DFT results

ZnCo2Y (R3m, #160) | HSE06 hybrid DFT (remark: doubtful: it includes the strain energy of another functional's geometry) | formation energy: -0.17 eV/atom
Ba2Si (Pnma) | SevenNet-0+D3(BJ) (machine-learned potential) (remark: doubtful: it relaxed to a cell whose proportions differ from the given one's by over 8%) | formation energy: -0.43 eV/atom [expt.: formation enthalpy = -107 kJ/mol (powder, Knudsen effusion vapour pressures)]
AlNi4Hf2Mg (P-3m1, #164) | DFT (PBEsol) | formation energy: -0.47 eV/atom
VNbHf2N4 (Cm, #8) | r2SCAN meta-GGA | formation energy: -1.55 eV/atom
GaEu (C2/m, #12) | r2SCAN meta-GGA (remark: doubtful: it includes the strain energy of another functional's geometry) | formation energy: -0.55 eV/atom
Lu2Ba3O6 (I4/mmm, #139) | r2SCAN meta-GGA | formation energy: -3.28 eV/atom
Sn6Au2Pd (C2/m, #12) | vdW-DF-cx (remark: doubtful: it includes the strain energy of another functional's geometry) | formation energy: -0.06 eV/atom
Pb3Sn5S2Se2Te4 (I4mm, #107) | rMS-RPBEl (remark: doubtful: it includes the strain energy of another functional's geometry) | formation energy: -0.29 eV/atom
Be2MgN2 (P-3m1, #164) | HSE06 hybrid DFT | formation energy: -1.13 eV/atom
Sr2BaO3 (Immm, #71) | MACE-MPA-0+D3(BJ) (machine-learned potential) | formation energy: -2.88 eV/atom
Mo2SSe2Te (Cm, #8), free-standing 2D crystal, 1 monolayer | DFT-LDA (remark: doubtful: it includes the strain energy of another functional's geometry) | formation energy: -0.65 eV/atom
CuCaF5 (C2/c, #15) | r2SCAN meta-GGA (remark: not the ground state) | formation energy: -2.75 eV/atom